DFT results

With a learned potential, on a structure that the potential relaxed and DFT didn't, we obtain for ordered SrSc7Hf6.5Ti1.5N16 [#166] a MLIP-relaxed volume (no DFT relaxation) of 11.47 Å^3/atom, a formation energy from a machine-learning potential on its own relaxed structure without DFT relaxation of -1.932 eV/atom and a machine-learned force field energy above the hull of competing phases (MLFF-optimised geometry, not optimised by DFT) of 56 meV per atom. With r²SCAN, we obtain for Ho3Pt2 [#12] an incompressibility of 73 GPa. With r²SCAN, we obtain for Sr2CrWO6 double perovskite [#87] a maximum local moment m_max of 2.15 μB, a magnetization of 0.19 T, a magnitude of the spin polarisation of the Fermi-level density of states of 100 % and an energy change from FM to the most stable non-FM ordering of 207 meV per magnetic atom. Calculations on Pd5Pb3 [P2/c] with r²SCAN yield an enthalpy of formation of -0.3 eV/atom. When Sc0.2Al0.8N (alloy, P63mc) is measured, the band gap is 5.0 eV (film, absorption edge from spectroscopic ellipsometry). Calculations on ordered Sc0.2Al0.8N [#160] with HSE yield a computed lowest direct bandgap of 4.75 eV. With RPBE, we obtain for the (10-11) surface of Nb3Mo3Te8 [R3] (slab: large) a ΔE_H (RPBE) of 0.12 eV, a ΔE_S (RPBE) of -0.66 eV and a DFT-RPBE ΔΔE_ads(H − S) of 0.78 eV. With HSEsol, we obtain for MgSi2O5 [#46] a cell volume per atom of 12 Å^3/atom. Calculations on LaBN2 [#2] with r²SCAN yield a modulus of rigidity of 60 GPa and an elastic modulus of 156 GPa. Calculations on Y3GaO6 [#36] with r²SCAN yield a net spin moment of 0.0 μB per atom. Calculations on BeAl2Ge2O8 [#142] with r²SCAN yield a modulus of rigidity of 120 GPa and an elastic modulus of 301 GPa. With r2SCAN+rVV10, we obtain for Mg2Al2Se5 [#5] a net spin moment of 0.0 μB per atom. Calculations on Na3Ca2SbO6 [Fddd] with r²SCAN yield a modulus of rigidity of 56 GPa and an elastic modulus of 139 GPa. Calculations on BaSr2Mg2Cu2As2P2 [#162] with HSE yield a cell volume per atom of 24 Å^3/atom. Calculations on the (116) surface of CdZn2Sn3N6 [#122] with r2SCAN+rVV10 (remark: may be polar) yield a surface energy per unit area of 2.1 J/m2. With r2SCAN+rVV10, we obtain for the (0001) surface of Bi3Al3W2Se13 [#149] a surface energy per unit area of 0.1 J/m2. With r²SCAN, we obtain for a neutral O vacancy defect (Va_O) in vanadyl arsenate [#85] a change in net spin moment caused by a single vacancy of 0.00 μB. With GGA-PBEsol, we obtain for the (10-17) surface of Th2GeTe [#166] a work function φ of 3.6 eV. With r²SCAN, we obtain for CsNa2Hf6N9 [#12] a net spin moment of 0.0 μB per atom. With r²SCAN, we obtain for NaGdCd10O8S4 [P1] a modulus of rigidity of 13 GPa and an elastic modulus of 38 GPa. With r²SCAN, we obtain for Ca2BiVO6 [Cmc21] a calculated density of 4.93 g/cc, a formation energy ΔE_cp relative to the most competing phases of -41 meV per atom and a crystal binding energy relative to isolated atoms of 5.50 eV/atom. With r2SCAN+rVV10, we obtain for Ba3AlBi3 [#64] a calculated density of 6.26 g/cc, a formation energy ΔE_cp relative to the most competing phases of -27 meV per atom and a crystal binding energy relative to isolated atoms of 3.55 eV/atom. Calculations on the H interstitial (H_i) in Yb6Nb13C18 [#166] with r²SCAN yield a single-atom hydrogen binding energy in the host of 0.56 eV, a change in cell volume induced by one extra hydrogen atom of 3.2 Å^3 and a Δμ_tot of the cell upon incorporation of a single H atom of 0.01 μB. With an optimally tuned hybrid with spin-orbit coupling, we obtain for Tl4Sr3O5 [#11] a computed bandgap of 2.9 eV. With r²SCAN, we obtain for Ti3Cd2B4 [#71] a net spin moment of 0.0 μB per atom. Calculations on Ni11CuSn2Te4 [#99] with GGA-PBEsol yield a calculated density of 8.96 g/cc, a formation energy ΔE_cp relative to the most competing phases of 20 meV per atom and a density of states at the Fermi level of 0.65 per eV per atom. With r²SCAN, we obtain for ordered Ta1.5Nb3.5Pd8 [#47] a modulus of rigidity of 73 GPa and an elastic modulus of 197 GPa. Calculations on Hf5As4 [#87] with r²SCAN (remark: the magnetic order is undecided) yield a net spin moment of 0.1 μB per atom. With r2SCAN+rVV10, we obtain for the (010) surface of Mg2HgTe3 [Cmc21] a surface energy per unit area of 0.3 J/m2. With r²SCAN, we obtain for the (001) surface of Ga2Ir3Se4 [#14] a surface energy per unit area of 0.8 J/m2. Calculations on the He interstitial (He_i) in CaTi8O6 [#10] with r²SCAN yield a single-atom helium binding energy in the host of -0.38 eV, a change in cell volume induced by one extra helium atom of 1.8 Å^3 and a Δμ_tot of the cell upon incorporation of a single He atom of 0.00 μB. Calculations on ordered NaMg2In0.8Ga0.2Te4 [#4] with r2SCAN+rVV10 yield a cell volume per atom of 35 Å^3/atom. With r²SCAN, we obtain for BaIr3O6 [#12] a calculated density of 8.81 g/cc, a formation energy ΔE_cp relative to the most competing phases of 111 meV per atom, a crystal binding energy relative to isolated atoms of 5.27 eV/atom and a density of states at the Fermi level of 0.34 per eV per atom.